With PBE+D3(BJ), we obtain for WMo3S2Se6 (Cm) (-1.5% biaxial strain in the (100) plane) (remark: doubtful) an effective mass of electrons of 0.48 m₀.

With r²SCAN, we obtain for B2 RuTi (Pm-3m, No. 221) a volume per atom of 14 Å³/atom. Experimentally, it has a volume of 14.42 Å³/atom (diffraction).

Calculations on TiBaO2S (P4/mmm, No. 123) with GW (G0W0@PBE) (remark: doubtful: the step to a band edge, which was taken from another method's bands, may not hold here) yield a calculated band gap of 1.6 eV.

Calculations on Al3Cu2Pt (P4/mmm, No. 123) ([001], [100] shear strain component = +2.25%) with GGA-PBE yield a mean density of states in a window of roughly ±0.2 eV centred on EF of 0.259 states/eV per atom.